First-principles data

compound & space group & system & observed & functional & remark & calculated E_gap [eV] \\
\hline
TaMoW6 & R-3m & 2 + 2 superlattice & - & revPBE & - & 0.00 \\
NbSiC2 & P63mc & - & - & revTPSS & - & 0.00 \\
orthorhombic Cd2Zn2SeTe3 & Pmm2, orthorhombic & - & - & GGA-PBEsol & - & 0.49 \\
trigonal Pb2SiGeC4 & P3m1, trigonal & 2/2 superlattice & - & GGA-PBE & - & 0.32 \\
V3Mn3Pb2 & P-6m2 & - & - & r²SCAN & doubtful & 0.00 \\
cubic perovskite CsSnBr3 & - & - & - & GW (G₀W₀@PBEsol) & - & 1.26 \\
Ba2ZrTiO6 & P4/mmm & 2 + 2 superlattice & Ba2ZrTiO6 (alloy, Pm-3m): band gap = 3.3 eV (diffuse reflectance) & HSE & - & 3.15 \\
cubic MnCo3 intermetallic & Pm-3m, cubic & - & - & RPBE & doubtful & 0.00 \\
TaSSe & - & 2D form, untwisted bilayer, Se facing a hollow of the other layer & - & rev-vdW-DF2 & - & 0.00 \\